Compound; Symmetry; observed; Method; Remark; Highest-frequency Γ mode without LO–TO splitting [cm⁻¹]
KLaS2; R-3m; -; r²SCAN; without LO-TO splitting; 244
caesium hexafluoroplatinate(IV) (Cs2PtF6); P-3m1, #164; highest zone-centre phonon = 590.7 cm⁻¹ (low-temperature Raman); r²SCAN; without LO-TO splitting; 578
barium metaantimonate (BaSb2O6); P-31m, #162; -; r²SCAN; without LO-TO splitting; 661
CaPb3Br8; P-43m, #215; -; r2SCAN+rVV10; without LO-TO splitting; 171
Rb2AuP; Cmcm, #63; -; r2SCAN+rVV10; without LO-TO splitting; 313
bismuth thioiodide (BiSI); Pnma, #62; BiSI (orthorhombic paraelectric, Pnma): highest zone-centre phonon = 285 cm⁻¹ (film, Raman); r2SCAN+rVV10; without LO-TO splitting; 283
BaLaAgCl6; P3, #143; -; r2SCAN+rVV10; without LO-TO splitting; 235
strontium borophosphate (SrBPO5); P3121, #152; -; r2SCAN+rVV10; without LO-TO splitting; 1214